{"compound": "Ti3Mo2Si2C7", "space_group": "R3m", "system": "-1.5% biaxial strain in the (0001) plane", "method": "HSE06", "V/N [Å3/atom]": 11.8}
{"compound": "Pt6InGe", "space_group": "#123", "method": "r²SCAN+rVV10", "electronic DOS in a window of about ±0.2 eV centered on the Fermi energy [states/eV per atom]": 0.507}
{"compound": "LiN3", "space_group": "#166", "observed": "LiN3 (C2/m): formation enthalpy = 0.0285 eV/atom", "method": "PET-MAD-S 1.6 (machine-learned potential)", "enthalpy of formation [eV atom⁻¹]": -0.21}
{"compound": "Mo2IrNi", "space_group": "Cmmm", "method": "LDA", "remark": "doubtful: it includes the strain energy of another functional's geometry", "enthalpy of formation [eV atom⁻¹]": -0.13}
{"compound": "MgCN2", "space_group": "#166", "method": "HSE06@PBE", "calculated energy band gap [eV]": 5.09}
{"compound": "MnCo3", "space_group": "Pm-3m", "method": "HSE06", "calculated energy band gap [eV]": 0.00}
{"compound": "K2AsBr5", "space_group": "C2", "method": "PBEsol", "remark": "doubtful", "direction-averaged hole mass mh (harmonic mean) [m₀]": 1.460}
{"compound": "La5In", "space_group": "#123", "method": "vdW-DF2", "electronic DOS in a window of about ±0.2 eV centered on the Fermi energy [states/eV per atom]": 1.726}
{"compound": "trigonal BaSi2", "space_group": "#164", "system": "-2.25% (11-20) biaxial strain, out-of-plane dimension fixed", "method": "r²SCAN", "electron-phonon interaction constant lambda": 0.378, "mean free path of electrons at 300 K [nm]": 8.920}
{"compound": "N", "space_group": "P63/mmc", "system": "+4.5% uniaxial strain along [11-20]", "observed": "unstrained N2 (Pa-3): highest zone-centre phonon = 2328 cm⁻¹ (Raman)", "method": "BEEF-vdW", "remark": "without LO-TO splitting", "highest-frequency Γ mode without LO–TO splitting [cm-1]": 2429}
{"compound": "AgGaGeO4", "space_group": "#82", "method": "MACE-MPA-0 (machine-learned potential)", "compression modulus [GPa]": 56}
{"compound": "Sc2In2S", "space_group": "#166", "method": "LDA", "lowest zone-center optical phonon frequency (negative if imaginary) [cm-1]": 50.60}
{"compound": "TaNbPt", "space_group": "Fmmm", "method": "TM", "electronic DOS in a window of about ±0.2 eV centered on the Fermi energy [states/eV per atom]": 0.818}
{"compound": "MgZnSe2", "space_group": "P-4m2", "system": "+2.25% shear strain between [100] and [001]", "method": "r²SCAN", "calculated energy band gap [eV]": 2.37}
{"compound": "SrPt3Cu2", "space_group": "#191", "method": "HSE06", "compression modulus [GPa]": 138}
{"compound": "HfPtNiCu", "space_group": "#47", "method": "r²SCAN", "intrinsic resistivity at 300 K [μΩ·cm]": 28.7}
{"compound": "Cd2Zn3O5", "space_group": "#160", "method": "OFR2", "V/N [Å3/atom]": 13.5}
{"compound": "TlTeS", "space_group": "#1", "method": "HSE06", "a [Å]": 4.629, "cell parameter along the b axis [Å]": 6.982, "cell length c [Å]": 7.002, "crystal density [g cm⁻³]": 6.129, "average nearest-neighbor distance [Å]": 2.663, "mean nearest-neighbour (NN) distance of thallium for a coordination number of 2 [Å]": 3.081}
{"compound": "SbNS2F6", "space_group": "#12", "system": "at a pressure of 3 GPa", "method": "r²SCAN+D3(BJ)", "lowest zone-center optical phonon frequency (negative if imaginary) [cm-1]": 74.33}
{"compound": "ScInTe2", "space_group": "Cm", "method": "HSE06", "V/N [Å3/atom]": 31.2}
{"compound": "BaSr3Al8", "space_group": "#156", "method": "r²SCAN", "electronic DOS in a window of about ±0.4 eV centered on the Fermi energy [states/eV per atom]": 0.459}
{"compound": "SrYRu2Si2", "space_group": "#99", "system": "in the unit cell of LaYRu2Si2", "method": "r²SCAN", "calculated energy band gap [eV]": 0.00}
{"compound": "Cu2ScAlSe4", "space_group": "#121", "system": "(001) plane strained biaxially by +1%", "method": "PBEsol", "remark": "doubtful", "mean clamped-ion dielectric constant": 8.782, "n_avg (long-wavelength limit, mean over directions)": 2.963}
{"compound": "Y2C electride", "space_group": "R-3m", "system": "+0.8% biaxial strain in the (0001) plane", "observed": "unstrained Y2C (R-3m): volume = 22.71 Å³/atom (diffraction)", "method": "LDA", "V/N [Å3/atom]": 21.8}
{"compound": "hexagonal Sb2Te", "space_group": "#164", "system": "(0001) plane strained biaxially by +1%", "method": "rev-vdW-DF2", "V/N [Å3/atom]": 32.2}
{"compound": "Hg2SeS", "space_group": "#12", "system": "in the unit cell of Pb2SeS", "method": "PET-OMat-S (machine-learned potential)", "lowest zone-center optical phonon frequency (negative if imaginary) [cm-1]": -62.73}
{"compound": "Ag5Sn", "space_group": "#189", "system": "+2% (0001) biaxial strain, out-of-plane dimension fixed", "method": "optB86b-vdW", "electronic DOS in a window of about ±0.2 eV centered on the Fermi energy [states/eV per atom]": 0.335}
{"compound": "Ga4N3As", "space_group": "#156", "system": "uniaxial strain ε = -3% along [1-100]", "method": "PET-MAD-S 1.6 (machine-learned potential)", "V/N [Å3/atom]": 13.5}
{"compound": "AlB3N4", "space_group": "#115", "system": "(001) plane strained biaxially by +3.6%", "method": "CHGNet 0.3.0 (machine-learned potential)", "V/N [Å3/atom]": 7.2}
{"compound": "La2YO3", "space_group": "#164", "method": "HSE06", "electronic DOS in a window of about ±0.2 eV centered on the Fermi energy [states/eV per atom]": 0.413}
{"compound": "zinc-blende BeTe", "observed": "a = 5.63 Å (zincblende), density = 5.09 g/cm³", "method": "r²SCAN", "a [Å]": 5.663, "crystal density [g cm⁻³]": 4.997, "average nearest-neighbor distance [Å]": 2.452, "mean nearest-neighbour (NN) distance of beryllium for a coordination number of 4 [Å]": 2.452}
{"compound": "Sc6RhP2", "space_group": "P-62m", "method": "HSE06", "compression modulus [GPa]": 96}